compound	symmetry	case	functional	result	lab value
atokite (Pd3Sn)	-	substitutional titanium impurity at the tin site, sublattice concentration 1/8	DFT-r2SCAN	lattice parameter a 3.990 Å; average distance from the dopant site to its 12 nearest neighbors 2.771 Å; atomic volume change ΔΩ/Ω0 -0.940 %	-
IrPd2Te6	P-31m	-	DFT-r2SCAN	lattice parameter a 6.997 Å; c lattice constant 5.326 Å; D_calc 8.610 g/cm^3; mean distance to the closest neighbouring atom 2.671 Å; minimum nearest-neighbour distance 2.657 Å	-
AgSn2Sb3	Cc	substitutional silicon impurity at the tin site (site 2 of 2), sublattice concentration 1/12	DFT-r2SCAN	lattice parameter a 7.876 Å; unit-cell parameter b 13.74 Å; c lattice constant 7.884 Å; average distance from the dopant site to its 4 nearest neighbors 2.637 Å; atomic volume change ΔΩ/Ω0 -1.526 %	-
KNaTa2O6	Fm-3m	Sr substituting for K, 1 in 4	DFT-r2SCAN	lattice parameter a 7.945 Å; average distance from the dopant site to its 12 nearest neighbors 2.761 Å; atomic volume change ΔΩ/Ω0 0.335 %	-
bismuth oxytelluride	I4/mmm	substitutional iodine impurity at the tellurium site, sublattice concentration 1/5	DFT-r2SCAN	lattice parameter a 4.012 Å; c lattice constant 12.81 Å; average distance from the dopant site to its 22 nearest neighbors 3.784 Å; atomic volume change ΔΩ/Ω0 1.332 %	-
Ga3Al3As4Sb2	Pmm2	-	DFT-r2SCAN	lattice parameter a 4.130 Å; unit-cell parameter b 4.131 Å; c lattice constant 17.47 Å	-
Hf4Zr2CoBi2	Amm2	-	DFT-r2SCAN	lattice parameter a 3.637 Å; unit-cell parameter b 13.59 Å; c lattice constant 7.837 Å; D_calc 11.78 g/cm^3; mean distance to the closest neighbouring atom 2.823 Å; average nearest-neighbor distance around Hf (CN = 2) 2.686 Å	-
BaAu2P4	Fddd	-	DFT-r2SCAN	lattice parameter a 6.453 Å; unit-cell parameter b 9.060 Å; c lattice constant 22.27 Å; D_calc 6.686 g/cm^3; mean distance to the closest neighbouring atom 2.411 Å; average nearest-neighbor distance around Au (CN = 2) 2.362 Å	a = 6.517, b = 8.867, c = 21.844 Å (293 K, diffraction, on the paper's own axes)
RuPtNi2Al2	P4mm	-	DFT-r2SCAN	lattice parameter a 2.827 Å; c lattice constant 9.473 Å	-
stannite Cu2HgSiTe4	-	substitutional tungsten impurity at the mercury site, sublattice concentration 1/4	DFT-r2SCAN	lattice parameter a 6.134 Å; c lattice constant 11.83 Å; average distance from the dopant site to its 4 nearest neighbors 2.630 Å; atomic volume change ΔΩ/Ω0 -0.666 %	-
ScTlTe2	R-3m	substitutional bromine impurity at the tellurium site, sublattice concentration 1/14	DFT-r2SCAN	lattice parameter a 4.231 Å; c lattice constant 24.50 Å; average distance from the dopant site to its 3 nearest neighbors 2.891 Å; atomic volume change ΔΩ/Ω0 -0.635 %	-
WTi2VC4	-	(11-20) surface slab, around 8 Å in thickness	DFT-PBEsol	lattice parameter a 5.218 Å; unit-cell parameter b 10.00 Å; mean distance to the closest neighbouring atom 2.023 Å; thickness t measured between outermost atomic centres 6.197 Å	-